Calculations on FeF4 in Cmmm (+1.5% uniaxial strain along [100], other dimensions held) with DFT-r2SCAN (remark: not the ground state) yield a calculated bandgap energy of 1.0 eV.
With r²SCAN+rVV10, we obtain for Ru₃Ti in No. 221 (remark: doubtful: it includes the strain energy of another functional's geometry) a formation enthalpy of -0.2 eV/atom.
Calculations on SnCa₃F₂ in No. 63 with DFT (LDA) yield a formation enthalpy of -2.4 eV/atom.
Calculations on HgCdMg₂Se₄ in No. 121 with DFT-r2SCAN yield an effective mass of electrons of 0.15 m₀.
With DFT-HSE06, we obtain for Sr2RuInO6 in Fm-3m (on the lattice of Sr2RuAlO6) a magnetic moment of 0.3 Bohr magnetons per atom.
With r²SCAN0, we obtain for GaAlAg₂S₃Te in No. 1 an average volume per atom of 23 Å³ per atom.
As measured, PtK2S2 (Immm) has a volume of 23.82 Å³/atom (diffraction). Calculations on PtK₂S₂ in No. 71 with HSE12s+SOC yield an average volume per atom of 24 Å³ per atom.
Experiment gives unstrained GaCd2AgSe4 (Pmn21) a band gap of 1.7 eV (293 K, optical absorption edge). Calculations on GaCd₂AgSe₄ in No. 121 (lattice parameters set to AgCd₂InSe₄ values) with DFT-HSE06 yield a calculated smallest valence-to-conduction band gap at the same k-point of 1.303 eV.
With optB88-vdW, we obtain for Ag₄Ru in No. 166 a formation enthalpy of 0.2 eV/atom.
Calculations on ZnBe₆S₂Se₅ in No. 160 with DFT-HSE06 yield a calculated bandgap energy of 2.6 eV.
Calculations on ZrAs₂O₆F₂ in No. 164 with GAM (remark: doubtful: it includes the strain energy of another functional's geometry) yield a formation enthalpy of -1.9 eV/atom.
Calculations on SnTiHfBa₃O₉ in No. 156 with HISS+SOC yield a calculated bandgap energy of 5.3 eV.